Calculated properties

| Crystal | Space group | System | Method | Result | expt. |
|---|---|---|---|---|---|
| NbV₂C₂ | R3̄m | (0001) slab | r2SCAN | surface energy γ 2.28 J/m^2 | - |
| Mn₄IrGa | Amm2 | - | r2SCAN | ΔEf -0.32 eV atom⁻¹ | - |
| MgVCrCuZnSn | C2/m | - | r2SCAN | volumetric mass density 6.48 g/cm3; energy above the convex hull of competing phases 94 meV per atom; cohesion energy 3.14 eV atom⁻¹; D(EF) 0.34 per eV per atom | - |
| Na₂Se₂O₇ | Fdd2 | - | HSE06 | computed smallest direct gap 5.50 eV; volumetric mass density 3.20 g/cm3; energy above the convex hull of competing phases -3 meV per atom | - |
| antiperovskite Sr₃BiN | - | temperature: 900, bands: hse06 | Boltzmann transport at a constant relaxation time (r2SCAN's bands fitted to HSE06's, with spin-orbit coupling) | Seebeck coefficient S at 900 K and zero doping 45 μV K⁻¹ | - |
| Ti₂Fe₃Sb | P3̄m1 | double counting: fixed, bands: pbesol, kelvin: 600 | PBEsol+DMFT at 600 K with a fixed double counting | spectral weight on magnetic ions normalised to the total at the poorer edge of the DMFT energy gap, assigned 0 if there is no gap or a broad band sets it 0.00 % | - |
| Rh3F4 | P-1 | - | r2SCAN | net magnetic moment μ 0.00 Bohr magnetons per atom | - |
| SrScO | P-1 | - | r2SCAN | ΔEf -2.09 eV atom⁻¹ | - |
| Ta2SiO7 | Cmmm | - | r2SCAN+rVV10 | net magnetic moment μ 0.00 Bohr magnetons per atom | - |
| Cd3ZnSe4 | P-43m | - | HSE06 | computed smallest direct gap 1.70 eV; bandgap calculated with spin–orbit coupling (SOC) 1.56 eV | - |
| YZr₃C₂O₂ | R3̄m | - | r2SCAN | net magnetic moment μ 0.00 Bohr magnetons per atom | - |
| Bi₂IrVTe₆ | I4/mmm | - | r2SCAN+rVV10 | computed band gap Eg 0.00 eV | - |
| MgHg3O4 | C2 | - | r2SCAN+rVV10 | V/N 14.5 Å3/atom | - |
| CuRuO₅ | P2/m | - | r2SCAN+rVV10 | ΔEf -0.76 eV atom⁻¹ | - |
| Ca3RuO5 | Pmma | - | r2SCAN | net magnetic moment μ 0.00 Bohr magnetons per atom | - |
| TiTcO₄ | I4₁md | - | r2SCAN+U | energy above the convex hull of competing phases 8 meV per atom | - |
| Ca₃NiSi₆ | P3̄m1 | - | PBEsol | net magnetic moment μ 0.00 Bohr magnetons per atom | - |
| TaRe2C2 | R-3m | - | r2SCAN | net magnetic moment μ 0.00 Bohr magnetons per atom | - |
| Co₂Pd₄P | P4/mmm | - | r2SCAN | B0 177 GPa | - |
| CsCuF2 | Pa-3 | - | r2SCAN+U | volumetric mass density 3.90 g/cm3 | - |
| Zr₆AlGe | P6̄m2 | - | r2SCAN | volumetric mass density 6.44 g/cm3; energy above the convex hull of competing phases 112 meV per atom; cohesion energy 5.55 eV atom⁻¹; D(EF) 0.75 per eV per atom | - |
| Gd6WO12 | R-3 | - | r2SCAN | E(lowest collinear) − E(spin spiral) 0.0 meV per magnetic atom; spin-spiral turn angle between the closest neighbors that turn, measured from collinear alignment 0.00 degrees; spin-spiral twist rate q 0 ° per nm | - |
| 3R-niobium diselenide | - | - | r2SCAN+rVV10 | V/N 22.5 Å3/atom | volume 21.62 Å³/atom (diffraction) |
| In2SnO4 | P21/c | - | r2SCAN+rVV10 | V/N 15.0 Å3/atom | - |
| Na₃MgTaO₅ | P1̄ | - | HSE06 | computed smallest direct gap 6.10 eV; bandgap calculated with spin–orbit coupling (SOC) 5.97 eV | - |
| SbTe₂IO₁₂ | P1̄ | - | r2SCAN+rVV10 | shear modulus 112 GPa; Young's modulus E 253 GPa | - |
| RaCdO₂ | I4/mcm | (112) slab | r2SCAN | ionization potential (IP) 4.28 eV | - |
| Th₂GaP | Cmcm | - | r2SCAN | ΔEf -1.14 eV atom⁻¹ | - |
| Sc₂VTe₅ | C2 | - | r2SCAN+rVV10 | volumetric mass density 5.72 g/cm3; energy above the convex hull of competing phases 18 meV per atom; cohesion energy 4.32 eV atom⁻¹ | - |
| aluminum phosphate | Cm | - | a fit to the RPA's screening (on r2SCAN's bands) | inverse screening length μ 1.28 Å⁻¹ | - |
| Pd₅Ag₂Si₃ | P2₁/m | treated as non-magnetic | r2SCAN | ΔEf -0.47 eV atom⁻¹ | - |
| Sc2AlN3 | Pmn21 | - | r2SCAN | net magnetic moment μ 0.00 Bohr magnetons per atom | - |